Calculated properties

trigonal Sn2SiC (P3m1); PBEsol; volume per atom 19.0 Å³/atom
tetragonal Mg2IrSi2 (P4/mbm); PBEsol; volume per atom 16.0 Å³/atom
triclinic In3Ga3Se2STe3 (P1); rVV10; volume per atom 29.5 Å³/atom
hexagonal NaZnP (P-6m2); r2SCAN; volume per atom 20.5 Å³/atom
ScInN2 (Pmmn), at 2 GPa; PET-OMAD-S (machine-learned potential); volume per atom 11.7 Å³/atom
chalcopyrite CGSe (I-42d), -0.8% [100] uniaxial strain; HSE06; volume per atom 22.1 Å³/atom; vs experiment: unstrained CuGaSe2 (I-42d): volume 21.76 Å³/atom (293 K, diffraction)
trigonal W2RhCuAl8 (P312); r2SCAN; volume per atom 14.7 Å³/atom
rhombohedral SbInO3 (R3c); BEEF-vdW; volume per atom 16.3 Å³/atom
rhombohedral CdHg3S2Te2 (R3m); LDA; volume per atom 28.9 Å³/atom
rhombohedral zinc silicon nitride (R3m); PBEsol; volume per atom 10.4 Å³/atom
trigonal Ge3Si2C (P3m1), ε_biax = +2.4% in the (11-20) plane; GFN1-xTB (tight binding); volume per atom 20.2 Å³/atom
trigonal Ga2Al2PBi3 (P3m1); PBEsol; volume per atom 28.6 Å³/atom
trigonal BaHfV2O8 (P-3m1), ε_biax = +2% in the (10-10) plane; PET-MAD-S 1.6 (machine-learned potential); volume per atom 17.0 Å³/atom
orthorhombic Ti3Pt2PdCu2Al (Amm2); HSE06; volume per atom 14.6 Å³/atom
rhombohedral Sb4Al4NAs7 (R3m); PBEsol; volume per atom 25.0 Å³/atom
cubic HfPtCu4 (F-43m); PBEsol; volume per atom 13.1 Å³/atom
orthorhombic Li3TaSe2Te2 (Cmm2), +0.75% [010] uniaxial strain; r2SCAN; volume per atom 33.6 Å³/atom
full-Heusler MnRh2Sb (Fm-3m); PBEsol; volume per atom 15.1 Å³/atom
tetragonal CdZn4STe4 (I-4); PBE0-1/3; volume per atom 27.8 Å³/atom
monoclinic diindium pentatelluride (C2/m), +0.75% [010] uniaxial strain; HSE06+D3(BJ); volume per atom 31.8 Å³/atom; vs experiment: unstrained In2Te5 (C2/c): volume 35.19 Å³/atom (diffraction)
rhombohedral Ga8PAs6Sb (R3m); PET-OMat-S (machine-learned potential); volume per atom 24.2 Å³/atom
Ca3BN3 (P4/mmm); AM05; volume per atom 14.4 Å³/atom; vs experiment: volume 14.78 Å³/atom (diffraction)
trigonal V2Mo (P-3m1); PBEsol; volume per atom 13.7 Å³/atom
TlVBr6 (C2/m); rev-vdW-DF2; volume per atom 32.1 Å³/atom
orthorhombic CaAlGaPo4 (I222); r2SCAN; volume per atom 34.5 Å³/atom
cubic MgPd2Zn (Fm-3m); LDA; volume per atom 14.0 Å³/atom
AgAlSSe (I212121); optB88-vdW; volume per atom 23.1 Å³/atom
rhombohedral Al7P2As2Sb3 (R3m); PBEsol; volume per atom 24.7 Å³/atom
rhombohedral La4Ti3O12 (R-3), ε_biax = +0.75% in the (0001) plane; PET-OMAD-S (machine-learned potential) (remark: doubtful: this method may have relaxed the cell to another structure than the given one); volume per atom 12.9 Å³/atom; vs experiment: unstrained La4Ti3O12 (R-3): volume 12.33 Å³/atom (diffraction)
rock-salt NaCl (Fm-3m); PBEsol; volume per atom 21.9 Å³/atom; vs experiment: volume 22.42 Å³/atom (295 K, diffraction)
rhombohedral SnGe (R-3m), 0.5 GPa; PET-MAD-S 1.6 (machine-learned potential); volume per atom 29.2 Å³/atom
Mg2AgGaTe4 (I-42m), +1.5% uniaxial strain along [001]; r2SCAN; volume per atom 32.4 Å³/atom